Calculated properties

r2SCAN run on CaBiAsO6 (space group P312, No. 149) finished: static k value = 11
HSE06 run on WRuRhPt (space group Pmmm, No. 47) finished: ΔE_f = -0.2 eV/atom
r2SCAN run on ScRuNiIn (space group F-43m, No. 216) finished: lowest Γ-point phonon frequency excluding acoustic modes (imaginary reported as negative) = 169.1 1/cm, electron-phonon interaction constant lambda = 0.107, average distance an electron travels between collisions at 300 K = 20.75 nm
PBEsol run on CsTl2InBr4 (space group P2/m, No. 10) finished: isotropic shear modulus μ (Hill approximation) = 6.57 GPa, aggregate Young's modulus Y (VRH) = 17.63 GPa, ν (Hill average) = 0.342, polycrystalline P-wave velocity = 2.255 km/s, polycrystalline transverse sound velocity = 1.105 km/s
WC run on In2ZnZrN4 (space group Pm) (remark: doubtful: it includes the strain energy of another functional's geometry) finished: ΔE_f = -0.4 eV/atom
PBEsol run on ZrCu2Al (space group P63/mmc, No. 194) finished: lowest Γ-point phonon frequency excluding acoustic modes (imaginary reported as negative) = 121.8 1/cm, phonon-limited basal-plane resistivity at 300 K = 26.29 μΩ cm, phonon-limited resistivity along the c axis at 300 K = 24.05 μΩ cm, electron-phonon interaction constant lambda = 0.260, average distance an electron travels between collisions at 300 K = 7.807 nm
PBEsol run on ordered In0.2Al0.8P0.2Sb0.8 (space group R3m, No. 160) finished: mean atomic volume = 28 Å³/atom
LDA run on HfTiMnIr (space group P4mm) (remark: without LO-TO splitting) finished: highest phonon wavenumber at q = 0 (without LO–TO splitting) = 339 1/cm
r2SCAN run on Cd2Zn3S2Se3 (space group Imm2), +1.5% biaxial strain in the (001) plane finished: static k value = 10
PBEsol+D3(BJ) run on sphalerite-type CdTe, +1% uniaxial strain parallel to [001] finished: mean atomic volume = 33 Å³/atom; vs observed: unstrained CdTe (F-43m): volume 34.01 Å³/atom (diffraction)
r2SCAN-L run on CaAgSeBr (space group R-3m) (remark: doubtful: it includes the strain energy of another functional's geometry) finished: ΔE_f = -1.5 eV/atom
PET-OMAD-S (machine-learned potential) run on cristobalite-type GeO2 (space group P41212, No. 92), +0.75% uniaxial strain parallel to [100] finished: mean atomic volume = 15 Å³/atom; vs observed: unstrained GeO2 (P42/mnm): volume 9.20 Å³/atom (diffraction)
GFN1-xTB (tight binding) run on ordered GaP0.8Sb0.2 (space group Cm, No. 8) finished: mean atomic volume = 24 Å³/atom
PBEsol run on rock-salt SrO, applied [001]–[110] shear of +2.4% finished: lowest Γ-point phonon frequency excluding acoustic modes (imaginary reported as negative) = 204.7 1/cm
PBEsol run on Hf6PtAl2 (space group P-62m), at 8 GPa (remark: without LO-TO splitting) finished: highest phonon wavenumber at q = 0 (without LO–TO splitting) = 343 1/cm
LAK run on Ti4MoIr3 (space group I4/mmm, No. 139) finished: computed band gap = 0.0 eV
LAK run on RhCu2Zn4 (space group I4/mmm, No. 139) (remark: doubtful: it includes the strain energy of another functional's geometry) finished: ΔE_f = -0.2 eV/atom
PBEsol run on YN (space group P63/mmc), +1.5% shear strain between [1-100] and [11-20] (remark: doubtful) finished: average high-frequency dielectric constant = 7.649, direction-averaged n(0) = 2.766
HSE06 run on B5N2PAs2 (space group Cm, No. 8) finished: computed band gap = 1.4 eV
r2SCAN+rVV10 run on Ta2CrFe (space group Fm-3m, No. 225), biaxially strained by +1% in the (001) plane finished: mean atomic volume = 14 Å³/atom
PBEsol+SOC run on PtNi7 (space group Fm-3m) finished: computed band gap = 0.0 eV
r2SCAN run on V4MgC2Sb (space group P-6m2, No. 187) finished: mean atomic volume = 14 Å³/atom
optB88-vdW run on PbSc2SnO6 (space group R3) finished: computed minimum direct band gap = 2.413 eV
PBEsol run on L-Mg2NF, biaxially strained by +2% in the (110) plane finished: computed minimum direct band gap = 2.142 eV